Simulation summary

Formula, Space group, Case, Method, Result, expt.
CoSe (cobalt(II) selenide), "P63/mmc, No. 194", -, PET-OMat-S (machine-learned potential), lowest zone-center optical phonon frequency (negative if imaginary) 84.36 cm-1, -
MgGa2N2, R-3m, -, MACE-MPA-0 (machine-learned potential), lowest zone-center optical phonon frequency (negative if imaginary) 71.72 cm-1, -
WMoS2Se2, "P-6m2, No. 187", -, PET-MAD-S 1.6+D3(BJ) (machine-learned potential), lowest zone-center optical phonon frequency (negative if imaginary) 30.13 cm-1, -
InSbSe3, "R3m, No. 160", (0001)-plane biaxial strain: -0.75%, rVV10, lowest zone-center optical phonon frequency (negative if imaginary) 42.81 cm-1, -
Mg6SeTe5, "Cmmm, No. 65", -, MACE-MPA-0 (machine-learned potential), lowest zone-center optical phonon frequency (negative if imaginary) -91.30 cm-1, -
macedonite (lead titanate), -, (001)-plane biaxial strain: -2%, PBEsol, lowest zone-center optical phonon frequency (negative if imaginary) 100.2 cm-1; ε∞ (isotropic average) 6.713; orientationally averaged refractive index in the long-wavelength limit 2.591; birefringence Δn (ne − no) -0.093, "unstrained PbTiO3 (P4mm): electronic permittivity 7 (300 K), refractive index 2.668 (ceramic, at 633 nm, 300 K, ellipsometry)"
Ge7C, "P3m1, No. 156", -, GFN1-xTB (tight binding), lowest zone-center optical phonon frequency (negative if imaginary) 39.38 cm-1, -
HgPb3STe3, Pmm2, -, LDA, lowest zone-center optical phonon frequency (negative if imaginary) 24.44 cm-1, -